According to DFT (PBEsol), a neutral gallium vacancy (V_{Ga}) (site 2 of 2) in ordered Ga0.8Al0.2P (Imm2) (30-atom cell) has a calculated widest gap in the density of states around E_F of 1.335 eV and a calculated energy gap between occupied and unoccupied states of 0.000 eV.
At the DFT (PBE) level, a hafnium atom occupying a tantalum lattice site (Hf_{Ta}) (site 2 of 2) in sodium lithium tantalum oxide NaLiTa2O6 (R3) (1 in 8) shows a calculated widest gap in the density of states around E_F of 3.110 eV and a calculated energy gap between occupied and unoccupied states of 0.000 eV.
According to DFT (LDA), a neutral magnesium-on-zinc antisite (Mg_{Zn}) in ordered Mg0.6Zn0.4O (R-3m) (40-atom cell) has a calculated widest gap in the density of states around E_F of 2.587 eV and a calculated energy gap between occupied and unoccupied states of 2.587 eV.
At the DFT (r2SCAN) level, Nb substituting for Mo in WMoS4 (P-6m2) (under +2% of biaxial strain in the (0001) plane, 1 in 4) shows a calculated widest gap in the density of states around E_F of 0.636 eV and a calculated energy gap between occupied and unoccupied states of 0.000 eV. In experiments on undoped WMoS4 (alloy, P63/mmc), the band gap is 1.4 eV (photoluminescence at ambient conditions).
At the HSE03 level, the lead titanium hafnium oxide Pb2TiHfO6 (Pmm2) shows a calculated widest gap in the density of states around E_F of 3.270 eV and a calculated energy gap between occupied and unoccupied states of 3.270 eV.
At the revPBE+D3 level, a neutral chlorine vacancy (V_{Cl}) (site 3 of 3) in ordered MgCl1.5Br0.5 (P3m1) (24-atom cell) shows a calculated widest gap in the density of states around E_F of 2.248 eV and a calculated energy gap between occupied and unoccupied states of 0.617 eV.
According to PBE+D4, Zn substituting for Al in In2GaAlN4 (P3m1) (1 in 4) has a calculated widest gap in the density of states around E_F of 0.526 eV and a calculated energy gap between occupied and unoccupied states of 0.000 eV.
At the GFN1-xTB (tight binding) level, Se substituting for As in B3PAs2 (Imm2) (1 in 10) shows a calculated widest gap in the density of states around E_F of 1.616 eV and a calculated energy gap between occupied and unoccupied states of 0.000 eV.
According to HSE06@PBE, a neutral Mg-on-Pb antisite in MgPbO2 (P4/nmm) (32-atom cell) has a calculated widest gap in the density of states around E_F of 3.129 eV and a calculated energy gap between occupied and unoccupied states of 3.129 eV.
At the PBE+D3(BJ) level, ordered GaSe0.75S0.25 (P3m1) shows a calculated widest gap in the density of states around E_F of 0.899 eV and a calculated energy gap between occupied and unoccupied states of 0.899 eV.
At the HSE06@PBE level, Ge1 Li2 O4 Zn1 (Pc) shows a calculated widest gap in the density of states around E_F of 5.052 eV and a calculated energy gap between occupied and unoccupied states of 5.052 eV.
At the DFT (PBEsol) level, the cadmium indium gallium oxide CdInGaO4 (Imma) shows a calculated widest gap in the density of states around E_F of 0.938 eV and a calculated energy gap between occupied and unoccupied states of 0.938 eV.